formula; symmetry; case; experimental value; theory; result
BNH2; P43212; -; volume = 10.14 Å³/atom (diffraction); rVV10; atomic volume 9.2 Å³/atom
Ag3Pd2Sn; C2; at 5 GPa; -; GGA-PBEsol; atomic volume 16.0 Å³/atom
cubic strontium iron tungstate; Fm-3m, cubic; -; -; GGA-PBEsol; magnetic moment per atom 0.40 μ_B/atom
tetragonal MgBeSi2As4; I-4, tetragonal; -; -; LAK; conduction-band effective mass 0.38 m_0